Simulation summary

crystal, space group, case, theory, remark, volume per atom [Å³/atom], observed
FeMn3B2, Fmm2, +2% biaxial strain in the (001) plane, HSE06, -, 8.6, -
WPt5, P-62m, +3% uniaxial strain along [1-100], SevenNet-0 (machine-learned potential), -, 15.8, -
Ba2Rh2Si5Ge, Amm2, -, HSE06, -, 19.4, -
Be2Si2PBi3, C2, -, HSE06, -, 23.9, -
YSc2S3, P-3m1, -, r2SCAN+SOC, -, 18.8, -
K2LiAs, R3m, -, PET-OMat-S (machine-learned potential), doubtful: it relaxed to a cell whose proportions differ from the given one's by over 8%, 33.1, -
SrCaAgAs, F-43m, -, AM05, -, 25.4, -
SrCdAg5, I-4m2, -, PET-OMat-S (machine-learned potential), -, 21.6, -
Al4BAs3Sb2, No. 160, 0.5 GPa, PET-OMat-S (machine-learned potential), -, 24.1, -
SrGa2O4, P21, -, r2SCAN, -, 14.5, SrGa2O4 (P21/c): volume 14.42 Å³/atom (diffraction)
ScPt7, No. 225, -, PBEsol, -, 15.3, -
AlZr3, No. 187, -, WC, -, 21.3, AlZr3 (Pm-3m): volume 21.18 Å³/atom (diffraction)